Calculated properties

We ran DFT (r2SCAN) on LaSmSiO5 in C2/m, no. 12 (remark: 4f levels left out) and found that its theoretical E_g^dir is 4.64 eV.
When MgGa2GeO6 in P2/c is calculated with DFT (r2SCAN), the theoretical E_g^dir is 2.98 eV.
When luzonite Cu3AsS4 is calculated with hybrid DFT (HSE06), the theoretical E_g^dir is 0.90 eV. Measurements on Cu3AsS4 (I-42m) find a band gap of 1.2 eV.
We ran hybrid DFT (HSE06) on CaPb(AsO4)2 in I-4m2, no. 119 and found that its theoretical E_g^dir is 1.94 eV.
We ran r2SCAN+rVV10 on Rb3SbTe4 in R3c (no spin) and found that its theoretical E_g^dir is 0.77 eV.
We ran hybrid DFT (HSE06) on GeTc2O6 in P-31m, no. 162 and found that its theoretical E_g^dir is 3.12 eV, its mass density is 6.79 g cm⁻³ and its decomposition energy (negative if stable) is 91 meV per atom.
We ran hybrid DFT (HSE06) on silver scandium aluminum oxide (Ag2ScAlO4) in P2/m, no. 10 and found that its theoretical E_g^dir is 3.25 eV and its theoretical energy gap including spin-orbit interaction is 2.97 eV.
We ran hybrid DFT (HSE06) on SrCa3Mg2Ir2O12 in Pn-3, no. 201 and found that its theoretical E_g^dir is 1.52 eV.
When lanthanum nickel indium sulfide (La3NiInS7) in P6_3, no. 173 is calculated with hybrid DFT (HSE06), the theoretical E_g^dir is 2.13 eV.
We ran hybrid DFT (HSE06) on calcium manganese zinc phosphide (CaMnZnP2) in P2/m, no. 10 and found that its theoretical E_g^dir is 1.56 eV.
When Cs4H2Te in Cmmm, no. 65 is calculated with hybrid DFT (HSE06), the theoretical E_g^dir is 3.01 eV.
We ran r2SCAN+rVV10 on InZrSbO6 in P2_1, no. 4 and found that its theoretical E_g^dir is 2.93 eV.